crystal  space group  case  functional  remark  result  expt.
SrCaMgP2  Cmc21  -  r2SCAN  -  density 2.85 g/cm³; energy above competing phases -16 meV/atom; cohesive energy 3.74 eV/atom  -
PbTe2  P-3m1  -  r2SCAN+rVV10  -  calculated band gap 0.00 eV  -
ZnMn4S8  R-3m  -  r2SCAN  -  largest atomic moment 4.04 μB; magnetisation 0.21 T; size of the spin polarisation at Fermi level 31 %; lead of parallel spins over the best other order -15 meV per magnetic atom  -
K16TiSi7Se8S16  Cm  -  r2SCAN  -  electronic permittivity by r2SCAN 3.52  -
Fe3CoAl4  P4/mmm  -  PBEsol  -  volume 11.4 Å³ per atom  -
Cs3Sr2Br7  I4/mmm  -  r2SCAN  -  formation energy -2.23 eV per atom  -
Ca2Ni2Cu  Immm  -  r2SCAN  -  volume 18.1 Å³ per atom  -
CrVO3  R3c  -  r2SCAN+U  -  formation energy -2.44 eV per atom  -
SrMo4O12  Im-3m  -  r2SCAN+U  -  volume 13.3 Å³ per atom  -
Ac3Au11  Immm  -  r2SCAN+rVV10  -  elongation of the equilibrium shape 1.01; flatness of the equilibrium shape 1.017; share of the equilibrium shape on its main form of face 44 %; mean surface energy of the equilibrium shape 1.10 J/m²; formation energy of a 5 nm particle -0.467 eV per atom; sphericity of the equilibrium shape 0.95  -
CuIn3  P21/m  (011) surface  r2SCAN  -  surface energy 0.48 J/m²  -
Pd4SiSb  Pnma  -  r2SCAN  -  density 9.99 g/cm³; energy above competing phases 5 meV/atom; cohesive energy 4.50 eV/atom; states at Fermi level 0.33 per eV per atom  -
TiTa4Nb4  I4/mmm  -  r2SCAN+rVV10  -  volume 17.8 Å³ per atom  -
Sr7PbNb16O32  Cm  -  r2SCANh  -  formation energy -2.83 eV per atom  -
BaIrAs  P2_13  -  r2SCAN+rVV10  -  density 9.06 g/cm³; energy above competing phases -25 meV/atom; cohesive energy 5.19 eV/atom; states at Fermi level 0.26 per eV per atom  -
Y3N2  R-3m  -  r2SCAN+D4  -  net magnetic moment 0.00 μB per atom  -
V2O5  Pnma  -  an optimally tuned hybrid  -  calculated band gap 3.83 eV  V2O5 (Pmmn): band gap = 2.23 eV
chalcopyrite-type zinc germanium phosphide  -  -  r2SCAN  -  net magnetic moment 0.00 μB per atom  -
Er2CO  R-3m  (10-14) surface  RPBE  on (10−14), next to C and Er  barrier to splitting gaseous H2 in RPBE 0.24 eV; transition-state energy for splitting H2 in RPBE 0.24 eV; energy of H2's fragments side by side in RPBE -0.78 eV  -
PuPd2Si2  I4/mmm  -  r2SCAN  -  formation energy -0.84 eV per atom  -
(100) AlTi7N8 surface  Fm-3m  -  PBEsol  -  surface energy 1.51 J/m²  -
C6O2N4F6  P2_1/c  -  r2SCAN+rVV10  -  volume 11.6 Å³ per atom  -
SrY2O4  Pnma  -  a learned potential, quasi-harmonic to first order, on a structure that the potential relaxed and DFT didn't  -  mean linear thermal expansion at 300 K by a learned potential 8.9 10⁻⁶/K; mean linear thermal expansion from 300 to 1000 K by a learned potential 10.0 10⁻⁶/K; mean Grüneisen parameter at 300 K by a learned potential 1.38; thermal pressure coefficient at 300 K by a learned potential 3.26 MPa/K; thermal expansion along a at 300 K by a learned potential 13.5 10⁻⁶/K; thermal expansion along b at 300 K by a learned potential 8.2 10⁻⁶/K  linear thermal expansion coefficient = 10.7 10⁻⁶/K (polycrystal, 99% dense, 300 to 1773 K, dilatometry), linear thermal expansion coefficient = 10.8 10⁻⁶/K (298 to 1273 K)
Ag2HgSnSeS3  Cm  -  r2SCAN  -  calculated band gap 0.18 eV  -
(0001) ScMgB surface  P-3m1  -  the study of adsorption in BEEF-vdW (on RPBE's structures)  -  spread of the adsorption energy of O over BEEF-vdW's ensemble 0.43 eV  -
CePdAs  P6_3/mmc  -  r2SCAN  the magnetic order is undecided  largest atomic moment 1.01 μB; magnetisation 0.18 T; size of the spin polarisation at Fermi level 72 %; lead of parallel spins over the best other order 0.0 meV per magnetic atom  -
(100) Mn3Ru surface  Cmcm  -  r2SCAN  -  surface energy 2.05 J/m²  -
(10-10) V2Ru3Be surface  P-3m1  -  r2SCAN  -  surface energy 3.17 J/m²  -
Pb3TiO5  P2_1  indium atom occupying a titanium lattice site  r2SCAN, against HSE06's band edges  -  defect's acceptor level, above the valence-band top 0.61 eV; peak of the defect's emission 2.12 eV; defect's classical barrier to capture 1.35 eV  -
IrZn15  P-6m2  helium interstitial  r2SCAN  sensitive to the k-mesh, for that concentration alone, with the framework broken  binding energy of one added He atom -2.83 eV  -
Nd4NiGa18  I4/mmm  -  r2SCAN  -  formation energy -0.48 eV per atom  -
ordered Mg0.5Cd0.5Te0.5Se0.5  R3m  -  HSEsol  -  calculated least direct gap 1.78 eV; calculated band gap with spin-orbit coupling 1.48 eV; density 4.75 g/cm³; energy above competing phases 71 meV/atom  -